compound; space group; case; method; remark; result; experiment
SnGeSSe; -; freestanding sheet, uniaxially strained by +2% along a shortest lattice vector; PW91; -; ionization energy 4.76 eV; -
RuIrCuPt; P4mm; -; DFT-PBE; -; theoretical band gap 0.00 eV; -
MgCdSe2; P3m1; -; HSE06@PBE; -; theoretical direct band gap 2.109 eV; -
Ge2C; P3m1; on the lattice of Si2C; DFT-PBEsol; -; "mean nearest-neighbour (NN) spacing 1.982 Å; mean radius of the first coordination shell around the germanium site 2.099 Å"; -
tantala; Cmmm; -1.5% [001] uniaxial strain; HSE06@PBE; -; theoretical direct band gap 4.664 eV; unstrained Ta2O5 (Amm2): band gap = 4.0 eV (powder, diffuse reflectance)
cubic SrHfO3; Pm-3m; at 3 GPa; GW (G0W0 from PBE); -; theoretical band gap 5.55 eV; SrHfO3 (cubic perovskite, Pm-3m) at ambient pressure: band gap = 6.1 eV
CsMn2B2; I4/mmm; -; BLYP; -; "N(E) within ~0.2 eV of EF 0.468 states/eV per atom; spin polarization near the Fermi level -15.33 %; largest local spin magnetic moment μ_spin 1.994 μ_B"; -
Ge2SiN4; Cc; -3% isotropic strain within the (010) plane; optB86b-vdW; -; electron effective mass 0.32 m₀; -
α-silver difluoride; -; -3% [100] uniaxial strain; r2SCAN+D3(BJ); doubtful; strain energy 1.602 meV/atom; -
tetragonal lanthanum niobate; -; (001)-plane biaxial strain: +1.5%, cell clamped out of plane; PET-MAD-S 1.6+D3(BJ) (machine-learned potential); without LO-TO splitting; highest phonon wavenumber at q = 0 (without LO–TO splitting) 753 1/cm; unstrained LaNbO4 (monoclinic fergusonite, C2/c): highest zone-centre phonon = 803.4 cm⁻¹ (powder, 300 K, Raman spectroscopy)
PtSSe; -; freestanding sheet, in-plane εxx = εyy = +2%; DFT-PBEsol; -; theoretical direct band gap 1.474 eV; -
GeSc4Te7; P-3m1; -; hybrid DFT (HSE06); -; theoretical band gap 1.24 eV; -